crystal & symmetry & system & lab value & functional & result \\
\hline
manganese(III) arsenate & #109 & - & - & r2SCAN & largest atomic moment 3.32 μB; magnetisation 0.78 T; size of the spin polarisation at Fermi level 81 %; lead of parallel spins over the best other order 44 meV per magnetic atom \\
TaOF3 & R3m & - & - & r2SCAN+rVV10 & net moment 0.00 μB per atom \\
Pd2CuGa6 & P-3m1 & - & - & r2SCAN & volume 16.8 Å³ per atom \\
LiRuF4 & Cmmm & - & - & r2SCAN+rVV10 & volume 11.0 Å³ per atom \\
YAlF6 & R-3 & - & - & r2SCAN0 & volume 14.5 Å³ per atom \\
SrCa2MoO6 & #14 & - & - & r2SCAN & energy of formation -2.87 eV per atom \\
LuGaO3 & C2/m & - & - & HSE06 & energy of formation -2.82 eV per atom \\
La2CuTiO6 & #123 & - & - & r2SCAN+U & volume 12.1 Å³ per atom \\
K2FeIO6 & #163 & - & - & r2SCAN & density 4.06 g/cm³; energy above competing phases 27 meV/atom; cohesive energy 3.70 eV/atom \\
CsNaZnO2 & #15 & - & - & HSE06 & calculated band gap 3.80 eV \\
Li2NbReAl2 & #129 & spin-unpolarized & - & r2SCAN & calculated band gap 0.00 eV \\
α-PbF2 & Pnma & - & PbF2 (cubic, Fm-3m): band gap = 5.0 eV & HSE06 & calculated least direct gap 5.83 eV \\
Li2PdSn & #216 & - & - & r2SCAN & calculated band gap 0.00 eV \\
Cu2TiBr6 & C2/m & - & - & HSE06 & calculated least direct gap 1.75 eV \\
PbSbO2I & Cmmm & - & PbSbO2I (alloy, I4/mmm): band gap = 2.48 eV (UV/Vis diffuse reflectance) & HSE06 & calculated least direct gap 2.71 eV \\
NaMgP & P4/nmm & - & - & PBE & volume 21.6 Å³ per atom \\
MnCrO3(OH) & #4 & - & - & r2SCAN+rVV10 & density 4.94 g/cm³; energy above competing phases 26 meV/atom; cohesive energy 4.99 eV/atom \\
Ti2Ga3 & P4/m & - & - & PBE & bulk modulus 108 GPa \\
ScMgAl2B2C2 & #156 & - & - & r2SCAN & bulk modulus 156 GPa \\
Rb2NiS2 & #71 & - & - & r2SCAN & density 3.92 g/cm³; energy above competing phases 19 meV/atom; cohesive energy 3.40 eV/atom \\
SrCa2SbN & #123 & - & - & r2SCAN & volume 24.5 Å³ per atom \\
Cs4PTe & #164 & - & - & PBE & density 3.73 g/cm³; cohesive energy 2.08 eV/atom; states at Fermi level 0.09 per eV per atom \\
LiVH2 & #12 & - & - & r2SCAN & net moment 0.00 μB per atom \\
TbPt2Zn & #194 & - & - & PBE & bulk modulus 125 GPa \\
CuZn2AlTe4 & #31 & - & - & r2SCAN & energy of formation -0.49 eV per atom \\
CrTiO4 & #109 & - & - & r2SCAN+U & net moment 0.33 μB per atom \\
RbMn2Zn2As3 & #166 & - & - & r2SCAN+rVV10 & volume 22.2 Å³ per atom \\
KFe3SiO7 & #149 & - & - & r2SCAN & volume 12.2 Å³ per atom \\
LiCuO2 & #14 & - & - & HSE06 & calculated least direct gap 2.40 eV \\
Li2WO4 & I4/mmm & - & Li2WO4 (R-3): optical gap = 4.1 eV (direct-transition Tauc fit, Kubelka-Munk Tauc plot) & HSE06 & calculated band gap 1.72 eV \\
double perovskite cesium sodium yttrium chloride & - & - & volume = 30.97 Å³/atom (diffraction) & r2SCAN+rVV10 & volume 30.1 Å³ per atom \\
Fe2MnSi & #123 & - & Fe2MnSi (Fm-3m): saturation moment per atom = 0.625 μB (isothermal magnetization at 100 K) & r2SCAN & net moment 1.80 μB per atom \\